Simulation summary

Crystal, Space group, System, expt., Theory, Remark, Result
NiSi, Pmmn, "+2.4% uniaxial strain along [010], other dimensions held", -, GGA-PBEsol, -, N(E) within ~0.2 eV of EF 0.280 states/eV per atom; average Fermi velocity 5.712 10⁵ m/s; E_strain 4.514 meV atom⁻¹; axial stress under uniaxial loading (tensile positive) 5.204 GPa
ZrTiGe₂, "Pmn2₁, no. 31", -, -, PW91, -, calculated VBM–CBM gap 0.00 eV
ZrSi₃O₈, "P2/m, no. 10", -, -, SevenNet-0 (machine-learned potential), -, cell volume per atom 9.2 Å³ per atom
ScGaN₂, "P3m1, no. 156", -, -, RPBE, doubtful: it includes the strain energy of another functional's geometry, formation energy -0.82 eV/atom
PtPd, "I4₁/amd, no. 141", -, -, EAM (force field), -, cell volume per atom 14.7 Å³ per atom
Mg2Cd2ZnHgTe6, C2, -1% biaxial strain in the (100) plane, -, LDA, -, calculated VBM–CBM gap 0.90 eV
niobium gallium carbide MAX phase, -, -, -, PET-OMat-S (machine-learned potential), -, GH 96.76 GPa; VRH-averaged elastic modulus E 244.8 GPa; stiffness matrix element C11 286.0 GPa; stiffness matrix element C12 96.09 GPa; stiffness matrix element C13 134.9 GPa; stiffness matrix element C33 260.8 GPa
TiTaC₂, "P4/mmm, no. 123", -, -, LDA, -, cell volume per atom 10.3 Å³ per atom
SeMoO₆, "P6/mmm, no. 191", -, -, PET-OMAD-S (machine-learned potential), -, minimum optical phonon frequency ω_min at the Γ point (imaginary modes negative) -198.2 cm-1
Li₂PdI₆, "I4/mmm, no. 139", -, -, PET-OMat-S (machine-learned potential), -, cell volume per atom 36.4 Å³ per atom
marcasite FeTe2, Pnnm, -, volume 21.44 Å³/atom (diffraction), GGA-PBE, -, cell volume per atom 22.0 Å³ per atom
tetragonal yttrium phosphate, -, [100]–[001] shear strain: +2.25%, -, PET-MAD-S 1.6 (machine-learned potential), -, E_strain 1.450 meV atom⁻¹; tangential stress 1.730 GPa